With TM, we obtain for Al2NP (#8) (-3% uniaxial strain along [100], other dimensions held) an energy relative to the unstrained cell of 10.80 meV/atom and a uniaxial stress, positive in tension of -7.927 GPa.
With HSE06+D3(BJ), we obtain for As2OSeS (#1) (-2.4% biaxial strain in the (010) plane) a calculated smallest direct gap of 1.466 eV, an energy relative to the unstrained cell of 3.410 meV/atom and a mean in-plane stress, positive in tension of -1.223 GPa.
Calculations on the indium gallium aluminum phosphide InGa2Al2P5 (#119) with DFT-r2SCAN yield a volume of 21.4 Å³/atom.
With PET-OMAD-S (machine-learned potential), we obtain for intermetallic Ta2CrIr (#123) (-3.6% biaxial strain in the (001) plane, other dimensions held) (remark: without LO-TO splitting) a highest zone-center phonon of 297 cm-1.
With DFT-PBEsol, we obtain for Ba2SrO3 (Immm) a static dielectric constant of 53.5.
With DFT-HSE06, we obtain for the indium hafnium antimonide InHfSb (#129) a lowest optical phonon at the zone centre (negative if imaginary) of 53.40 cm⁻¹.
With PET-OMat-S (machine-learned potential), we obtain for intermetallic TiNiCuZn (#216) a longitudinal speed of sound in a polycrystal of 5.081 km/s, a transverse speed of sound in a polycrystal of 2.302 km/s and an elastic Debye temperature of 328.3 K.
Calculations on GaBNAs (#26) with DFT-r2SCAN yield a density of 5.538 g/cm³, a mean distance to the nearest neighbour of 1.823 Å, a lattice constant a of 3.339 Å, a lattice constant b of 5.849 Å, a lattice constant c of 5.204 Å and a mean distance from the As site to its 2 nearest neighbours of 2.113 Å.
Calculations on LaRu2Sb2 (I4/mmm) with DFT-HSE06 yield a lowest optical phonon at the zone centre (negative if imaginary) of 91.30 cm⁻¹.
With RPA@r2SCAN, we obtain for SiGe (P-3m1) a formation energy of 0.02 eV/atom.
With HSE06+SOC, we obtain for the cesium plutonium bromide Cs2PuBr6 (#164) a magnetic moment of 0.40 μB/atom.
Calculations on intermetallic SrMg2Bi2 (#139) (+1% biaxial strain in the (001) plane) with PBEsol+D3 yield a lowest optical phonon at the zone centre (negative if imaginary) of 57.54 cm⁻¹.
With MACE-MPA-0 (machine-learned potential), we obtain for MgPbSn4Se5S (Pm) (remark: doubtful: the cell and its end members may not have kept one structure) an energy of mixing from MgPbSn4Se6 and MgPbSn4S6 in the P2/m structure of -4.186 meV/atom.
Calculations on intermetallic TiRh5 (#65) (at 15 GPa) with DFT-HSE06 yield a density of states within about 0.2 eV of the Fermi level of 0.632 states/eV per atom.
Calculations on AlIn2P2Sb (#8) with DFT-PBEsol yield a lowest optical phonon at the zone centre (negative if imaginary) of 48.34 cm⁻¹, a mean lattice thermal conductivity at 300 K of 13.16 W/(m K) and a mean lattice thermal conductivity at 300 K with a single isotope of each element of 13.24 W/(m K).
With DFT-PBEsol, we obtain for YTi2TaO8 (I-4m2) an electron effective mass of 1.04 m_e.
With DFT-HSE06, we obtain for ordered Sn0.6Ge0.4S2 (#164) (-0.8% biaxial strain in the (0001) plane) a calculated band gap of 1.49 eV.
Calculations on intermetallic V7Cr (#115) with LDA (VWN) (remark: doubtful: it includes the strain energy of another functional's geometry) yield an energy of mixing from Cr and V in the Pm-3n structure of 0.960 meV/atom.
With DFT-HSE06, we obtain for intermetallic AgZr2Sn (#139) a calculated band gap of 0.00 eV.
Calculations on orthorhombic AlYO3 (-2.4% biaxial strain in the (001) plane, other dimensions held) with DFT-r2SCAN yield a lowest optical phonon at the zone centre (negative if imaginary) of 138.4 cm⁻¹, a mean electronic relative permittivity of 3.866 and a long-wavelength refractive index (mean over directions) of 1.966. Measurements on unstrained AlYO3 (Pnma) find a refractive index of 1.938 (at 589 nm). Measurements on unstrained AlYO3 (orthorhombic distorted perovskite (Pbnm), Pnma) find an electronic permittivity of 3.625 (single crystal, along b, 300 K, spectroscopic ellipsometry).
With DFT-r2SCAN, we obtain for Mg3CaO4 (Pmmm) (remark: without LO-TO splitting) a highest zone-center phonon of 610 cm-1.
With optB88-vdW, we obtain for intermetallic MgZrIrIn (#216) (+3% biaxial strain in the (001) plane, other dimensions held) a calculated smallest direct gap of 1.075 eV.
Calculations on MgAlGaSnAs4 (I-4) with DFT-HSE06 yield a lattice constant a of 5.855 Å, a lattice constant c of 11.75 Å, a density of 4.448 g/cm³, a mean distance to the nearest neighbour of 2.510 Å, a shortest distance from Sn to its first shell of neighbours of 2.606 Å and a longest distance from Sn to its first shell of neighbours of 2.606 Å.
Calculations on Hg2Cd4Se2TeS3 (#5) with DFT-HSE06 yield a volume of 28.3 Å³/atom.